DFT results

[PBE+D3] CdTe2Zn [R3m, rhombohedral], -1.2% biaxial strain in the (0001) plane: hole effective mass (harmonic mean over directions) = 0.157 m₀, E_strained − E_unstrained = 2.434 meV per atom, mean in-plane stress σ_∥ (positive = tensile) = -1.026 GPa
[GGA-PBEsol] Co3FeMnPd3 [P2/m, monoclinic]: density of states N(E) averaged over approximately E_F ± 0.2 eV = 0.955 states/eV per atom, spin polarization near the Fermi level = -51.46 %, maximum spin magnetic moment on a single atom = 3.363 μB
[PET-OMAD-S (machine-learned potential)] ReSeTe, 2D sheet: in-plane ⟨Y_2D⟩ = 59.24 N/m
[HSEsol] S3SeZr2 [P3m1, trigonal]: theoretical E_g = 1.02 eV
[MACE-MPA-0 (machine-learned potential)] ScYTa2O8 [C2]: frequency of the lowest Γ-point optical mode (negative values denote imaginary frequencies) = 97.27 1/cm
[GGA-PBE] BFe [Pnma, orthorhombic], -1.5% biaxial strain in the (001) plane: density of states N(E) averaged over approximately E_F ± 0.2 eV = 0.756 states/eV per atom, spin polarization near the Fermi level = -69.55 %, maximum spin magnetic moment on a single atom = 1.246 μB [expt.: unstrained BFe (Pnma): ordered moment = 1.1 μB (for Fe, 4 K, magnetisation)]
[MACE-MPA-0+D3(BJ) (machine-learned potential)] HgSeTeZn [R3m, rhombohedral]: K_0 = 46 GPa
[r²SCAN] BP [Fm-3m]: density of states N(E) averaged over approximately E_F ± 0.2 eV = 0.350 states/eV per atom, average band velocity magnitude at E_F = 11.70 10⁵ m/s, energy relative to wurtzite = 1209 meV per atom
[HSE06@PBE] MgO2Zn [C2/m, monoclinic], -3.6% uniaxial strain along [100]: theoretical E_g (direct) = 4.454 eV [expt.: MgO2Zn (alloy, P63mc): band gap = 4.5 eV (film)]
[MACE-MPA-0 (machine-learned potential)] As3In8P2Sb3 [P3m1, trigonal]: elastic stiffness c44 = 17.92 GPa, Poisson's ratio (Voigt–Reuss–Hill average) = 0.321, calculated Vickers hardness (empirical relation) = 2.962 GPa, aggregate compressional wave velocity V_P = 3.771 km s⁻¹, speed of sound (shear waves, polycrystal) = 1.938 km s⁻¹, Debye temperature from elastic wave velocities = 205.2 K
[PET-OMAD-S (machine-learned potential)] Hg4SSeTe2 [P3m1, trigonal], +1.6% uniaxial strain along [0001]: mean atomic volume = 30.9 A^3/atom
[DFT-LDA] PbZnS2 [Cm]: hole effective mass (harmonic mean over directions) = 0.427 m₀
[GGA-PBE] AgSb3Zr5 [P63/mcm, hexagonal], +1.6% uniaxial strain along [11-20], other dimensions held: average nearest-neighbor distance = 2.927 Å, minimum first-shell coordination distance d_min of Sb = 2.978 Å, d_max from Sb to its first coordination shell = 3.141 Å
[GGA-PBEsol] Al8As7Sb [Pm, monoclinic]: frequency of the lowest Γ-point optical mode (negative values denote imaginary frequencies) = 52.32 1/cm
[r²SCAN] Li3N [P6/mmm], -1% biaxial strain in the (0001) plane (remark: without LO-TO splitting): ω_max(Γ) = 676 1/cm
[PET-OMat-S (machine-learned potential)] O6SbSr2V [P4/mmm, tetragonal]: shear modulus (VRH average) = 84.40 GPa, VRH-averaged elastic modulus E = 212.3 GPa, Poisson's ratio (Voigt–Reuss–Hill average) = 0.258, aggregate compressional wave velocity V_P = 6.796 km s⁻¹, speed of sound (shear waves, polycrystal) = 3.882 km s⁻¹, Debye temperature from elastic wave velocities = 543.9 K
[r²SCAN] cubic CaO3Ru: magnetization M = 0.00 μ_B/atom
[DFT-LDA] Se4SnV [P-3m1, trigonal]: magnetization M = 0.18 μ_B/atom
[GGA-PBE] In2GaSbAs2 [Imm2]: shear modulus (VRH average) = 26.56 GPa, VRH-averaged elastic modulus E = 67.11 GPa
[GGA-PBEsol] GeTiO4 [P-3m1], +0.75% uniaxial strain along [11-20]: mean atomic volume = 22.6 A^3/atom
[HSEsol] Ti3ZrO8 [Pmm2], on the lattice of Hf3ZrO8: theoretical E_g = 3.18 eV
[GGA-PBEsol] kesterite-type Cu2Se4SnZn, -2.25% uniaxial strain along [001], other dimensions held: theoretical E_g = 0.00 eV [expt.: unstrained Cu2Se4SnZn (I-4): band gap = 1.05 eV (single crystal, electrolyte electroreflectance)]
[GGA-PBE] Al5As6Ga [Pmm2, orthorhombic], -3% biaxial strain in the (001) plane: d_max from As to its first coordination shell = 2.464 Å, (001) out-of-plane strain = 2.717 %
[PBE+U] FeO4Rb6 [P63mc, hexagonal]: E_f = -1.28 eV atom⁻¹